When MgCdZnPbS4 in I-4 is calculated with LDA, the computed direct band gap is 2.303 eV.

We ran rMS-RPBEl on A15 Mo₃Si (+3% biaxial strain in the (001) plane) and found that its DOS near EF (about ±0.2 eV) is 0.512 states/eV per atom.

We ran LDA on β-quartz SiO₂ and found that its volume is 14 Å³ per atom. Experimentally, it has a volume of 13.23 Å³/atom (diffraction).

When Cu3Sn2Sb in P4/mmm is calculated with WC (remark: doubtful), the DOS near EF (about ±0.2 eV) is 0.407 states/eV per atom.

We ran optB88-vdW on post-perovskite MgGeO3 in Cmcm (+0.5% biaxial strain in the (001) plane) (remark: doubtful) and found that its directionally averaged hole effective mass (harmonic mean) is 1.721 m_0.

We ran HSE on Ag₂GeS₃ in Cmc2₁, orthorhombic (-3.6% uniaxial strain along [010]) and found that its computed Eg is 1.7 eV. Measurements on unstrained Ag2GeS3 (Cmc21) find a band gap of 1.98 eV (optical absorption edge).

We ran rev-vdW-DF2 on AgC2S2O6F6 in P-1 and found that its volume is 14 Å³ per atom. In experiments on it, the volume is 13.86 Å³/atom (293 K, diffraction).

We ran vdW-DF2 on Mo₃TiS₆Te₂ in P3m1, trigonal (-1.6% biaxial strain in the (0001) plane) and found that its DOS near EF (about ±0.4 eV) is 0.236 states/eV per atom.